First-principles data

Sn2BaO3 (space group P4/nmm) by rev-vdW-DF2 -> atomic volume 22.4 Å³/atom
Ge7C (space group P3m1), -1.6% biaxial strain in the (0001) plane by DFT-r2SCAN -> atomic volume 19.6 Å³/atom
NiCoFe6 (space group Amm2) by DFT-PBEsol -> atomic volume 11.0 Å³/atom
Ti3ZrO8 (space group P-4m2), -1.2% biaxial strain in the (001) plane by DFT-PBE -> atomic volume 12.3 Å³/atom
Li3Ni2SbO6 (space group C2/m) by AM05 -> atomic volume 9.5 Å³/atom [expt.: volume 9.40 Å³/atom (298 K, diffraction)]
Cr3TaSi4 (space group R3), +3% uniaxial strain along [0001] by DFT-PBEsol -> atomic volume 13.0 Å³/atom
Mo2WTaN2 (space group P21/m), +3% uniaxial strain along [100] by DFT-PBEsol -> atomic volume 12.1 Å³/atom
Ga6Mn (space group Cmcm) by DFT-PBEsol -> atomic volume 15.5 Å³/atom
ZrCl4 (space group P2/c), -1% uniaxial strain along [100] by optB88-vdW -> atomic volume 25.7 Å³/atom [expt.: unstrained ZrCl4 (P2/c): volume 27.82 Å³/atom (diffraction)]
Na2SrTa2Te7 (space group I4/mmm) by DFT-PBEsol -> atomic volume 34.2 Å³/atom
ZnRh2O4 (space group Fd-3m), -2% biaxial strain in the (001) plane by CHGNet 0.3.0 (machine-learned potential) -> atomic volume 11.4 Å³/atom [expt.: unstrained ZnRh2O4 (Fd-3m): volume 11.12 Å³/atom (diffraction)]
Zr3Si3N8 (space group R3), +1.6% uniaxial strain along [0001] by DFT-PBE -> atomic volume 12.1 Å³/atom